DFT results

Calculations on Ge substituting for Si in Mo6AlSi (space group Pm-3) (1 in 4) with PET-OMat-S (machine-learned potential) yield a substitution energy of 0.63 eV.
With PET-OMat-S (machine-learned potential), we obtain for Ni4Pd2Fe (space group No. 12) a shear modulus (Hill average) of 76.50 GPa, a Young's modulus (Hill average) of 201.4 GPa, a Poisson's ratio (Hill average) of 0.316, a longitudinal speed of sound in a polycrystal of 5.375 km/s, a transverse speed of sound in a polycrystal of 2.786 km/s and an elastic Debye temperature of 404.2 K.
With LDA, we obtain for LaLu2YO6 (space group Pm) a hole mass (harmonic mean over directions) of 0.975 m_e and an energy of mixing from La3YO6 and Lu3YO6 in the Pm structure of 27.35 meV/atom.
With LAK, we obtain for ordered PbGe0.5Si1.5C3 (space group No. 157) a calculated band gap of 1.76 eV.
Calculations on NiFeSi4 (space group No. 166) with PET-OMat-S (machine-learned potential) yield a lowest optical phonon at the zone centre (negative if imaginary) of 93.73 cm⁻¹.
Calculations on a N-on-O substitution (N(O)) (site 1 of 3) in ordered Ba0.5Sr0.5TaO3 (space group No. 123) (1/24 substitution) with PBEsol (remark: doubtful) yield a substitution energy of 1.84 eV.
Calculations on 2H-zinc monoselenide (10-10) (film 13.8 angstroms in thickness) with PBE+D3(BJ) yield a calculated smallest direct gap of 1.682 eV. In experiments on bulk ZnSe (wurtzite, P63mc), the band gap is 2.8 eV.
Calculations on TlCsClI (1 1 0) (space group No. 99) (film 13.7 angstroms in thickness) with HSE06@PBE yield an ionization potential of 5.43 eV.
With PBEsol, we obtain for the neutral Pd vacancy (V(Pd)) in Pd2CaP2 (space group No. 139) (calculated in a cell of 25 atoms) a density of states within about 0.4 eV of the Fermi level of 0.373 states/eV per atom.
Calculations on a neutral Si vacancy (V(Si)) (site 2 of 2) in R8 elemental silicon (space group No. 148) (32-atom cell, chemical potentials of the pure elements) with MACE-MPA-0 (machine-learned potential) yield a formation energy of 1.95 eV.
Calculations on CuSnO2 (space group P4mm) with PBE+D3(BJ) yield a density of states within about 0.2 eV of the Fermi level of 0.445 states/eV per atom.
Calculations on the neutral Si vacancy (V(Si)) (next to 3 Mo, 5 Si and 2 W) in MoW2Si6 (space group No. 21) (calculated in a cell of 36 atoms) with r2SCAN yield a mean outward shift of the defect site's first shell of neighbours of -0.052 Å and a largest shift of a host atom of 0.171 Å.
With PET-OMat-S (machine-learned potential), we obtain for OsSbSe (space group P21/c) a volume of 20.6 Å³/atom.
Calculations on ordered Mg0.5Zn0.5In0.5Al1.5O4 (space group No. 8) with PBE yield a mean distance from Mg to its 4 nearest neighbours of 1.963 Å and a mean distance from Zn to its 4 nearest neighbours of 1.983 Å.
With r2SCAN, we obtain for SnNaP (11-20) (space group No. 186) (film 3.9 angstroms in thickness) a mean distance to the nearest neighbour of 2.586 Å, a distance between the film's outermost nuclei of 1.934 Å and a shortest distance between two atoms of 2.473 Å.
Calculations on hcp elemental lithium (space group No. 194) with WC yield a calculated band gap of 0.00 eV. When Li (bcc, Im-3m) is measured, the band gap is 0 eV (a metal, no gap).
With LDA, we obtain for a Sn-on-Al substitution (Sn(Al)) in aluminium thiophosphate (space group No. 112) (1/4 substitution) a calculated widest gap near the Fermi level of 1.100 eV and a calculated gap between filled and empty levels of 0.000 eV.
Calculations on an ultrathin sheet of ordered Mo0.5W0.5SSe with r2SCAN (remark: doubtful) yield an ionization potential of 6.10 eV.
Calculations on HgPt3 (1 1 1) (space group No. 221) (film 6.9 angstroms in thickness) with r2SCAN yield a density of states within about 0.2 eV of the Fermi level of 1.030 states/eV per atom.
With PBEsol, we obtain for an O-on-N substitution (O(N)) in ordered W0.5Mo0.5N (space group No. 194) (25% O substitution) a density of states within about 0.4 eV of the Fermi level of 0.460 states/eV per atom.
With PET-OMat-S (machine-learned potential), we obtain for MoTiN2 (space group No. 164) a volume of 9.9 Å³/atom.
With PET-OMat-S (machine-learned potential), we obtain for orthorhombic nickel monogermanide (0 0 1) (film 8.6 angstroms in thickness) a surface energy of 1.24 J/m2.
Calculations on a C-on-N substitution (C(N)) (site 3 of 3) in ordered Hf0.8Zr0.2N (space group No. 12) (1/15 substitution) with r2SCAN (remark: doubtful: it includes the strain energy of another functional's geometry) yield a substitution energy of 1.07 eV.
Calculations on ZnCd2S2Se (1 0 0) (space group No. 119) (film 4.1 angstroms in thickness) with r2SCAN yield a mean distance to the nearest neighbour of 2.384 Å, a distance between the film's outermost nuclei of 4.136 Å and a shortest distance between two atoms of 2.242 Å.
Calculations on ordered Si0.5Ge0.375Sn0.125 (space group No. 6) with r2SCAN yield a volume of 22.8 Å³/atom.
Calculations on the (010) surface of ZrTiO4 (space group Pc) (14.9 Å film) with HSE06 yield a calculated band gap of 4.70 eV. In the lab, bulk ZrTiO4 (alloy, Pbcn) shows a band gap of 3.65 eV (diffuse reflectance at room temperature).
Calculations on the (110) surface of TiCrN2 (space group P4/mmm) (6.3 Å film) with PBE yield a work function of 3.43 eV.
Calculations on a sheet of 3R-MoS2 (space group R3m) (1 layer) with PET-OMAD-S+D3(BJ) (machine-learned potential) yield a cleavage energy of 0.88 J/m2.
Calculations on Zn substituting for In in InSn (space group Pm-3m) (1 in 16) with revPBE+D3(BJ) (remark: doubtful) yield a density of states within about 0.4 eV of the Fermi level of 0.446 states/eV per atom.
Calculations on GaAl5As6 (space group C2/m) with PBE yield a density of states within about 0.4 eV of the Fermi level of 0.276 states/eV per atom.
With r2SCAN, we obtain for NaLiAg2Cl4 (space group Pmm2) (remark: doubtful: it includes the strain energy of another functional's geometry) an energy of mixing from NaAgCl2 and LiAgCl2 in the Pmmn structure of 8.445 meV/atom.
With LDA, we obtain for a neutral Zn vacancy in CdZnAsCl (space group R3m) (28-atom cell) a net spin moment of the cell of 0.002 μB and a largest spin moment on one atom of 0.000 μB.